Calculations on CdY4Se7 in Cm (on the lattice of MgY4Se7) with r2SCAN meta-GGA yield a computed band-gap energy of 1.1 eV.

Calculations on SrSn2S3 in No. 164 (at the lattice parameters of CaSn2S3) with SCAN yield a computed band-gap energy of 0.6 eV.

With DD-RSH-CAM, we obtain for ordered Hg0.5Zn0.5S in No. 8 a computed band-gap energy of 1.9 eV.

With r2SCAN meta-GGA, we obtain for LuScTa2O8 in No. 5 (at the lattice parameters of YLuTa2O8) a computed band-gap energy of 4.3 eV.

With HSE06 hybrid DFT, we obtain for Cd2Hg2SeS3 in No. 5 a computed band-gap energy of 1.1 eV.

Calculations on MgSn2 in No. 166 with r2SCAN+rVV10 yield a computed band-gap energy of 0.0 eV.

Calculations on MoWO3 in R3c with PBEsol+DMFT yield a computed band-gap energy of 0.0 eV.

With HSE06 hybrid DFT, we obtain for GaAl2N3 in No. 186 (at p = 12 GPa) a computed band-gap energy of 5.0 eV. Experimentally, GaAl2N3 (alloy, P63mc) has a band gap of 4.87 eV (film, optical transmittance and reflectance).

Calculations on HgBiOTe in No. 67 (at p = 1.5 GPa) with optB86b-vdW yield a computed band-gap energy of 0.0 eV.

With HSE06 hybrid DFT, we obtain for Ge3N2 in No. 166 a computed band-gap energy of 0.0 eV.

With TPSS, we obtain for MgGa4As4Se in No. 160 (at the lattice parameters of MgAl4As4Se) a computed band-gap energy of 0.5 eV.

Calculations on IrIn6 in No. 123 (under biaxial strain of -3% in the (110) plane) with HSE06 hybrid DFT yield a computed band-gap energy of 0.0 eV.

Calculations on HfSn2S4Se2 in No. 8 (under biaxial strain of +1.2% in the (001) plane) with HSE06+D3(BJ) yield a computed band-gap energy of 1.1 eV.

Calculations on Pt3Sn4 in C2/m with SG4 yield a computed band-gap energy of 0.0 eV.

With SCAN0, we obtain for zinc-blende ZnSe in No. 216 a computed band-gap energy of 3.3 eV. Experiment gives it a band gap of 2.67 eV (cubic, 300 K).

Calculations on In6WO12 in No. 148 (under biaxial strain of +3% in the (0001) plane) with r2SCAN meta-GGA yield a computed band-gap energy of 2.5 eV.

With DD-r2SCANH, we obtain for SnBr4 in P-43m (on the lattice of SnCl4) a computed band-gap energy of 4.2 eV.

Calculations on ZrNi5 in Cmmm with HSE06 hybrid DFT yield a computed band-gap energy of 0.0 eV. When ZrNi5 (AuBe5 type, F-43m) is measured, the band gap is 0 eV (a metal, no gap).

Calculations on AgZnVSO3 in P1 with HSE06 hybrid DFT yield a computed band-gap energy of 2.5 eV.

Calculations on Sn2GeSiO8 in No. 65 with r2SCAN meta-GGA yield a computed band-gap energy of 2.3 eV.

Calculations on Rb4HClBr2 in No. 10 with r2SCAN+D4 yield a computed band-gap energy of 4.1 eV.

Calculations on Sc2Se2Te in No. 71 (at p = 2 GPa) with AK13 yield a computed band-gap energy of 1.2 eV.

Calculations on ordered Ge0.5Si2.5N4 in No. 216 (uniaxial strain ε = +0.8% along [111]) with GFN1-xTB (tight binding) yield a computed band-gap energy of 3.6 eV.

With DFT (PBEsol), we obtain for AlRuAs in P4/nmm (on the lattice of MgRuAs) a computed band-gap energy of 0.0 eV.